Calculated properties

At the r2SCAN meta-GGA level, Lu2BiAsO8 (C2) (+2.4% equibiaxial strain in (001), other strain components zero) (remark: without LO-TO splitting) shows a highest phonon wavenumber at q = 0 (without LO–TO splitting) of 753 cm-1.
According to PET-MAD-S 1.6 (machine-learned potential), In3GaAlAs5 (R3m) (remark: without LO-TO splitting) has a highest phonon wavenumber at q = 0 (without LO–TO splitting) of 366 cm-1.
According to DFT (PBEsol), NbMo4Pt2Ru (P-4m2) (remark: without LO-TO splitting) has a highest phonon wavenumber at q = 0 (without LO–TO splitting) of 256 cm-1.
At the DFT-LDA level, TaS2 (R-3m) (-0.8% uniaxial strain along [1-100]) (remark: without LO-TO splitting) shows a highest phonon wavenumber at q = 0 (without LO–TO splitting) of 385 cm-1. In experiments on unstrained TaS2 (2H, P63/mmc), the highest zone-centre phonon is 400 cm⁻¹ (Raman spectroscopy).
At the r²SCAN+D3(BJ) level, NaSr2InI2Br4 (P1) (remark: without LO-TO splitting) shows a highest phonon wavenumber at q = 0 (without LO–TO splitting) of 152 cm-1.
According to DFT (PBEsol), GaPOS3 (P1) (+2.4% [001] uniaxial strain) (remark: without LO-TO splitting) has a highest phonon wavenumber at q = 0 (without LO–TO splitting) of 951 cm-1.
According to r2SCAN meta-GGA, monoclinic tungsten diphosphide (remark: without LO-TO splitting) has a highest phonon wavenumber at q = 0 (without LO–TO splitting) of 482 cm-1. Experiment gives it a highest zone-centre phonon of 508 cm⁻¹ (single crystal, Raman scattering).
According to r2SCAN meta-GGA, AuAgCl6 (R-3) (remark: without LO-TO splitting) has a highest phonon wavenumber at q = 0 (without LO–TO splitting) of 308 cm-1.
At the DFT (PBEsol) level, ZnAl2SnAs4 (I-42m) (remark: without LO-TO splitting) shows a highest phonon wavenumber at q = 0 (without LO–TO splitting) of 355 cm-1.
At the DFT (PBEsol) level, scheelite strontium tungsten oxide (-0.8% [110] uniaxial strain) (remark: without LO-TO splitting) shows a highest phonon wavenumber at q = 0 (without LO–TO splitting) of 916 cm-1. In experiments on unstrained SrWO4 (I41/a), the highest zone-centre phonon is 921 cm⁻¹ (room-temperature Raman scattering).
At the DFT (PBEsol) level, BeLiVO4 (I-4) (remark: without LO-TO splitting) shows a highest phonon wavenumber at q = 0 (without LO–TO splitting) of 876 cm-1.
According to PET-MAD-S 1.6 (machine-learned potential), La4Pd2Zn2BC (I4/mmm) (-1.2% uniaxial strain along [100]) (remark: without LO-TO splitting) has a highest phonon wavenumber at q = 0 (without LO–TO splitting) of 756 cm-1.
According to HSE06 hybrid DFT, VZn5 (Cmmm) (remark: without LO-TO splitting) has a highest phonon wavenumber at q = 0 (without LO–TO splitting) of 263 cm-1.
At the DFT (PBEsol) level, hexagonal zinc monoselenide (at 1 gigapascals) (remark: without LO-TO splitting) shows a highest phonon wavenumber at q = 0 (without LO–TO splitting) of 220 cm-1. Experiment gives ZnSe (zinc blende, F-43m) at ambient pressure a highest zone-centre phonon of 205 cm⁻¹ (powder, 300 K, Raman scattering).
At the PET-MAD-S 1.6 (machine-learned potential) level, InGa4As4Sb (Imm2) (remark: without LO-TO splitting) shows a highest phonon wavenumber at q = 0 (without LO–TO splitting) of 264 cm-1.
At the PET-MAD-S 1.6 (machine-learned potential) level, RaPtBr6 (R-3m) (remark: without LO-TO splitting) shows a highest phonon wavenumber at q = 0 (without LO–TO splitting) of 202 cm-1.
According to r²SCAN+rVV10, SrBi2S4 (R-3m) (remark: without LO-TO splitting) has a highest phonon wavenumber at q = 0 (without LO–TO splitting) of 270 cm-1.
At the DFT (PBEsol) level, MgCdSSe (R3m) (-1.5% (0001) biaxial strain) (remark: without LO-TO splitting) shows a highest phonon wavenumber at q = 0 (without LO–TO splitting) of 323 cm-1.
According to SevenNet-0 (machine-learned potential), MoNi4 (I4/m) (-3% (001) biaxial strain) (remark: without LO-TO splitting) has a highest phonon wavenumber at q = 0 (without LO–TO splitting) of 266 cm-1.
At the DFT (PBEsol) level, Li4ZnN2 (R-3m) (remark: without LO-TO splitting) shows a highest phonon wavenumber at q = 0 (without LO–TO splitting) of 710 cm-1.
According to MACE-MPA-0 (machine-learned potential), Rb2Cu2OSe (Amm2) (remark: without LO-TO splitting) has a highest phonon wavenumber at q = 0 (without LO–TO splitting) of 572 cm-1.
According to PET-OMat-S (machine-learned potential), ordered Hg0.5Mg0.5Se (Pmc2_1) (remark: without LO-TO splitting) has a highest phonon wavenumber at q = 0 (without LO–TO splitting) of 267 cm-1.
According to PET-OMAD-S (machine-learned potential), HfPdAgAl (F-43m) (remark: without LO-TO splitting) has a highest phonon wavenumber at q = 0 (without LO–TO splitting) of 227 cm-1.
According to DFT (PBEsol), Sc2S2Te (Immm) (remark: without LO-TO splitting) has a highest phonon wavenumber at q = 0 (without LO–TO splitting) of 333 cm-1.
According to r2SCAN meta-GGA, Cs2LiAlCl6 (Fm-3m) (+2.25% equibiaxial strain in (111), other strain components zero) (remark: without LO-TO splitting) has a highest phonon wavenumber at q = 0 (without LO–TO splitting) of 321 cm-1.
At the PET-OMat-S (machine-learned potential) level, Fe2CoPtNi2 (P4mm) (-0.8% (110) biaxial strain) (remark: without LO-TO splitting) shows a highest phonon wavenumber at q = 0 (without LO–TO splitting) of 270 cm-1.
According to MACE-MPA-0 (machine-learned potential), Y2OsAgC (P4/mmm) (remark: without LO-TO splitting) has a highest phonon wavenumber at q = 0 (without LO–TO splitting) of 707 cm-1.
At the PET-OMAD-S (machine-learned potential) level, MgAgSn2 (P4/mmm) (remark: without LO-TO splitting) shows a highest phonon wavenumber at q = 0 (without LO–TO splitting) of 205 cm-1.
At the r2SCAN meta-GGA level, CuInAl3GaO8 (R3m) (remark: without LO-TO splitting) shows a highest phonon wavenumber at q = 0 (without LO–TO splitting) of 782 cm-1.
According to MACE-MPA-0 (machine-learned potential), KNaLiP (R3m) (remark: without LO-TO splitting) has a highest phonon wavenumber at q = 0 (without LO–TO splitting) of 324 cm-1.
At the DFT (PBEsol) level, Hf2NbMo3 (R-3m) (remark: without LO-TO splitting) shows a highest phonon wavenumber at q = 0 (without LO–TO splitting) of 339 cm-1.
At the r2SCAN meta-GGA level, VAu (P4/nmm) (remark: doubtful; without LO-TO splitting) shows a highest phonon wavenumber at q = 0 (without LO–TO splitting) of 286 cm-1.